DFT results

We ran SG4 on PtNb (space group Pmma) ([001] axis strained uniaxially by -0.8%) and found that its density of states within about 0.2 eV of the Fermi level is 0.820 states/eV per atom, its mean Fermi velocity is 4.181 10⁵ m/s, its energy relative to the unstrained cell is 1.161 meV/atom and its uniaxial stress, positive in tension is -2.813 GPa.
We ran DFT (r2SCAN) on AuInSn (space group P42/mmc) and found that its phonon-limited resistivity at 300 K is 14 μΩ cm.
When HfZrV2Ge2 (space group P4mm) is calculated with AM05, the density of states within about 0.4 eV of the Fermi level is 0.491 states/eV per atom.
When La2IrNi2 (space group Immm) is calculated with DFT (r2SCAN), the volume is 20 Å³/atom.
When InAgGeO4 (space group I-4) is calculated with DFT (PBEsol), the mean electron effective mass is 0.25 m_e.
We ran r²SCAN+SOC on α-O (space group C2/m) and found that its largest spin moment on one atom is 0.832 μB and its largest orbital moment on one atom, in size is 0.001 μB.
When CoFeB (space group Ima2) is calculated with MACE-MPA-0 (machine-learned potential), the formation energy is -0.3 eV/atom.
We ran DFT (PBEsol) on Al4InP5 (space group Imm2) ([100], [001] shear strain component = +4.5%) and found that its energy relative to the unstrained cell is 7.485 meV/atom and its shear stress is 2.499 GPa.
We ran DFT (r2SCAN) on GaCdIr2 (space group P4/mmm) (remark: without LO-TO splitting) and found that its highest zone-center phonon frequency is 227 cm-1.
When CaLaPd (space group Cmcm) is calculated with vdW-DF-cx, the volume is 30 Å³/atom.
We ran TM on Y2SiTe (space group C2/m) and found that its computed band gap is 0.0 eV.
When Zn5BeS3Te3 (space group P3m1) is calculated with DFT (r2SCAN), the volume is 23 Å³/atom.
When Mo2CaO4 (space group I4_1/amd) ([100] axis strained uniaxially by +1.2%) is calculated with hybrid DFT (HSE06), the lattice constant c is 7.298 Å, the density is 5.756 g/cm³, the mean distance to the nearest neighbour is 2.138 Å, the shortest distance from Mo to its first shell of neighbours is 2.118 Å, the longest distance from Mo to its first shell of neighbours is 2.146 Å and the mean transverse strain is -0.381 %.
When K4RbCsTe2H2 (space group I4/mmm) (-4.5% uniaxial deformation along [110], cell otherwise fixed) is calculated with DFT (r2SCAN) (remark: without LO-TO splitting), the highest zone-center phonon frequency is 873 cm-1.
We ran hybrid DFT (HSE06) on defect chalcopyrite Ga2MnSe4 (remark: without LO-TO splitting) and found that its highest zone-center phonon frequency is 249 cm-1. Measurements on it find a highest zone-centre phonon of 255.3 cm⁻¹ (single crystal, 295 K, polarised Raman).
When MgZn2S2Se (space group I-4m2) is calculated with DFT (PBEsol), the formation energy is -1.0 eV/atom.